DFT results

We ran mBJ on the Sn(Zn) defect (site 3 of 4) in ordered Mg0.5Zn0.5O (P3m1) (sublattice concentration 1/12) and found that its theoretical widest band gap in the vicinity of the Fermi level is 2.621 eV and its theoretical electronic gap between occupied and empty levels is 2.621 eV. In experiments on Mg0.5Zn0.5O (alloy), the band gap is 4.5 eV (film, metastable solid solution).
We ran DFT (r2SCAN) on WC-type NbN and found that its V/N is 10.9 Å³ per atom. Experimentally, NbN (P-6m2) has a volume of 10.44 Å³/atom (diffraction).
We ran DFT-PBE on As substituting for Si (site 4 of 4) in Ni3IrSi4 (Pm) (1 in 16) and found that its electronic density of states near the Fermi level (within about 0.4 eV) is 0.302 states/eV per atom.
We ran LAK on the Ga(Se)^{0} defect (3-fold site) in lacunar spinel GaTa4Se8 (supercell size: 26 atoms, reference: pure elements) (remark: doubtful: it includes the strain energy of another functional's geometry) and found that its defect formation energy is 2.71 eV.
When the Te(Sb) defect (site 3 of 6) in In2GaAl3Sb6 (Cm) (with 5.56% tellurium) is calculated with DFT-PBEsol, the theoretical widest band gap in the vicinity of the Fermi level is 0.320 eV and the theoretical electronic gap between occupied and empty levels is 0.000 eV.
We ran revPBE on the Pt2Mo-type VNi2 (001) surface (Immm) (thickness t = 15.0 Å) (remark: doubtful: it includes the strain energy of another functional's geometry) and found that its surface energy σ is 2.47 J/m2.
When the Si(Al) defect (next to 3 Ni) in NiCuAl4 (P3m1) (sublattice concentration 1/16) is calculated with DFT-PBEsol, the substitution energy E_sub is 0.07 eV.
When the (100) surface of MgCu2SnSe4 (C2/m) (12.6 Å film) is calculated with DFT-PBEsol (remark: doubtful: it includes the strain energy of another functional's geometry), the surface energy σ is 0.33 J/m2.